rhombohedral bismuth selenide (R$\bar{3}$m, no. 166) | HSEsol | average volume per atom 28.6 Å³ per atom; vs lab value: volume 28.38 Å³/atom (diffraction)